Simulation summary

GaBAs2 (space group P-6m2, hexagonal) | rev-vdW-DF2 | V/N: 23.4 Å3/atom
Sr2CoTl2O6 (space group Cmce, orthorhombic) | PBE+U | net spin moment: 0.23 Bohr magnetons per atom
W2SSe3 (space group P2/m, monoclinic) | PBE+D3(BJ) | V/N: 19.3 Å3/atom
sulfur (space group P3121, trigonal) | HSE06 | computed band gap: 2.93 eV [experiment: S (orthorhombic, Fddd): band gap 2.6 eV]
Ga3PAsSb (space group P3m1, trigonal) | PBE (remark: doubtful) | isotropic shear modulus μ (Hill approximation): 36.83 GPa | Hill Young's modulus EH: 90.94 GPa | C11: 110.5 GPa | C12: 33.05 GPa | C13: 25.91 GPa | C33: 123.1 GPa
RuNbO4 (space group Cmmm, orthorhombic) | PBEsol | d_max from Ru to its first coordination shell: 2.007 angstrom
zinc blende indium antimonide, +1% equibiaxial strain in (001) | PBEsol | V/N: 35.0 Å3/atom [experiment: unstrained InSb (F-43m): volume 34.12 Å³/atom (diffraction)]
alpha-cristobalite silica (space group P41212, tetragonal) | rigid-ion Morse (force field) | V/N: 13.3 Å3/atom [experiment: volume 14.40 Å³/atom (338 K, diffraction)]
TiNbVN3 (space group C2/m) | PBE | mass density: 6.636 g/cm^3 | average nearest-neighbor distance ⟨dNN⟩: 2.084 angstrom | cell parameter a: 5.254 angstrom | lattice parameter b: 9.056 angstrom | c: 5.210 angstrom | lattice angle β of the conventional cell: 109.3 degrees
TiWAl6 (space group P4/mmm, tetragonal) | PBE (remark: doubtful: it includes the strain energy of another functional's geometry) | heat of formation: -0.28 eV atom⁻¹
Ru3Co3Al2 (space group P-6m2) | vdW-DF2 | density of states N(E) averaged over approximately EF ± 0.2 eV: 1.371 states/eV per atom | near-EF spin polarization: -28.86 % | highest spin magnetic moment among all atomic sites: 1.330 Bohr magnetons
As3N5 (space group Imm2, orthorhombic), -1.2% equibiaxial strain in (100) | r2SCAN+rVV10 | V/N: 10.9 Å3/atom
LuFe6Ge3Si3 (space group P-6m2) | MS2 | net spin moment: 0.62 Bohr magnetons per atom
Li16Nb2N8O (space group R-3, rhombohedral) | HSE06@PBE | computed Eg^dir: 4.677 eV
HfSi2O6 (space group C222, orthorhombic), same cell size and shape as TiSi2O6 | PBEsol (remark: doubtful) | directionally averaged hole effective mass (harmonic mean): 1.691 m_e
tungsten ditelluride, nanosheet, in-plane εxx = εyy = -0.75% | PBE+SOC | directionally averaged hole effective mass (harmonic mean): 0.310 m_e | energy relative to the unstrained structure: 1.388 meV atom⁻¹ | mean in-plane stress (σxx + σyy)/2 (negative in compression): -0.785 N/m